According to r2SCAN, SrAsH (space group P2<sub>1</sub>/m) (+0.8% biaxial strain in the (010) plane) has an average volume per atom of 22.6 Å³/atom.
At the r2SCAN level, K<sub>2</sub>HgBrCl<sub>3</sub> (space group Cm) shows an average volume per atom of 30.2 Å³/atom.
At the SevenNet-0 (machine-learned potential) level, Na<sub>2</sub>SnCl<sub>4</sub>F<sub>2</sub> (space group C2/m) shows an average volume per atom of 22.8 Å³/atom.
According to optB88-vdW, MoW<sub>3</sub> (space group Immm) (+2% biaxial strain in the (010) plane) has an average volume per atom of 16.4 Å³/atom.
At the rMS-RPBEl level, BaPt<sub>2</sub>Cd (space group R-3m) shows an average volume per atom of 26.4 Å³/atom.
According to TM, CaFe<sub>2</sub>Al<sub>3</sub> (space group P4/mmm) has an average volume per atom of 15.6 Å³/atom.
According to r²SCAN+rVV10, Ir<sub>2</sub>CuZn<sub>5</sub> (space group I4/mmm) has an average volume per atom of 13.1 Å³/atom.
According to HISS, Zr2VW (space group R-3m) (remark: doubtful) has an average volume per atom of 19.4 Å³/atom.
At the N12 level, hcp Ru (space group P63/mmc) shows an average volume per atom of 13.4 Å³/atom. In the lab, it shows a volume of 13.57 Å³/atom (diffraction).
At the PBEsol level, Ag<sub>4</sub>SiGeSe<sub>6</sub> (space group Cm) shows an average volume per atom of 24.5 Å³/atom.
According to r2SCAN, RbTlS (space group P3m1) has an average volume per atom of 34.5 Å³/atom.
According to PBEsol, In5SnSb3Te (space group P1) (-1.2% uniaxial strain along [010]) has an average volume per atom of 35.0 Å³/atom.
At the LDA level, molybdenum diphosphide (space group Cmc2<sub>1</sub>) (-1% biaxial strain in the (100) plane) shows an average volume per atom of 14.1 Å³/atom.
At the LDA level, Y<sub>4</sub>NS<sub>3</sub> (space group Cmmm) shows an average volume per atom of 18.5 Å³/atom.
At the HISS level, CoInSb (space group F-43m) shows an average volume per atom of 18.5 Å³/atom.
According to LDA, Y<sub>4</sub>BiAsO<sub>4</sub> (space group Cmmm) has an average volume per atom of 18.2 Å³/atom.